DFT results

formula  space group  case  experiment  functional  calculated band gap [eV]
16H polytype of CdI2  P63mc  sheet, 3 layers  CdI2 (P-3m1): band gap 3.48 eV (an indirect gap, at 77 K, by optical absorption, on a single crystal)  HSE12s  3.4